Calculated properties

- ZrTiO4 (I-4m2), -2% biaxial strain in the (001) plane: rigid-ion Morse (force field) min. optical phonon freq. at Γ (imag. as negative) 222.1 cm^-1
- Cd3ZnSe4 (Pm): GLLB-SC computed Eg (direct) 1.499 eV
- AlBCSe (P3m1), fixed AlBCS cell: rev-vdW-DF2 computed bandgap energy 0.00 eV
- MnGeO3 (R-3), fixed MnSnO3 cell: DFT (PBEsol) me* 0.22 m0
- scheelite-type NaLaW2O8 (I-4): DFT (PBE) (remark: doubtful) harmonic average of the effective mass of holes over crystal directions 2.555 m0
- CsH2PO4 (P21/m), +2.25% shear strain between [001] and [010]: DFT (PBEsol) me* 0.47 m0
- Ni2GaBi (Pmc2_1), uniaxial [001] strain of -2.4%: DFT-LDA DOS near EF (about ±0.2 eV) 0.349 states/eV per atom, strain-induced change in total energy 2.106 meV/atom, tension-positive uniaxial stress -1.685 GPa
- CdI2-type SnSe2: LDA+SOC (remark: doubtful: the gap is so narrow that the bands may be crossed or inverted) computed bandgap energy 0.13 eV; vs observed: band gap 1.02 eV
- Mg3Zn5Te8 (Pm): DFT (PBE) computed Eg (direct) 1.507 eV
- 3R-NbSe2 (R3m), (0001) in-plane biaxial strain of -4.5%, no out-of-plane cell relaxation: GFN1-xTB (tight binding) computed bandgap energy 0.00 eV; vs observed: unstrained NbSe2 (trigonal prismatic polymorph): band gap 0 eV (a metal, no gap)
- Se (P3_121): PBE+D3(BJ) average volume per atom 24.2 A^3/atom; vs observed: volume 27.26 Å³/atom (diffraction)
- hcp Ni (P63/mmc): WC spin polarization near the Fermi level -83.68 %, max. atomic spin moment ms 0.679 Bohr magnetons; vs observed: Ni (fcc, Fm-3m): ordered moment 0.6 μB (for Ni, 0 K, neutron diffraction)
- TaP (P-6m2): DFT (PBEsol) compression modulus 216 GPa; vs observed: TaP (I41md): bulk modulus 225 GPa (synchrotron XRD in a diamond anvil cell)
- Ga4As3Sb (Pmm2): PET-OMat-S (machine-learned potential) average volume per atom 25.3 A^3/atom
- Cu2PbZrS4 (Pm): DFT (PBEsol) ΔEf -0.80 eV/atom
- rocksalt SiC, (001) in-plane biaxial strain of +3%, no out-of-plane cell relaxation: DFT (PBE) DOS near EF (about ±0.2 eV) 0.183 states/eV per atom, mean Fermi speed 5.246 10⁵ m/s, strain-induced change in total energy 24.01 meV/atom, average in-plane stress (tensile positive) 14.11 GPa
- Pt2Pd3RuSi3 (Pm), -2.25% uniaxial strain along [100]: DFT (PBEsol) average volume per atom 14.1 A^3/atom
- In4AlP2Sb3 (Imm2), +0.5% biaxial strain in the (001) plane: DFT-LDA average volume per atom 29.2 A^3/atom
- hexagonal diamond Si (P63/mmc), -0.5% biaxial strain in the (10-10) plane: spline MEAM (force field) min. optical phonon freq. at Γ (imag. as negative) 148.4 cm^-1
- ZrCo6Si6 (P6/mmm): TPSS DOS near EF (about ±0.4 eV) 0.590 states/eV per atom
- Pb2HfTiO6 (Fm-3m): r2SCAN meta-GGA average volume per atom 13.0 A^3/atom
- B2 TiRu: DFT (PBE) density ρ 8.463 g/cc, nearest-neighbor distance averaged over all atoms 2.668 Å, unit-cell edge length a 3.080 Å, avg. NN distance at the Ru site (8 neighbors) 2.668 Å; vs observed: a = 3.067 Å (B2)
- GaB5N4As2 (Amm2): PBE+D3(BJ) DOS near EF (about ±0.4 eV) 0.086 states/eV per atom
- Mg2SSe (P3m1): DFT (PBEsol) harmonic average of the effective mass of holes over crystal directions 0.763 m0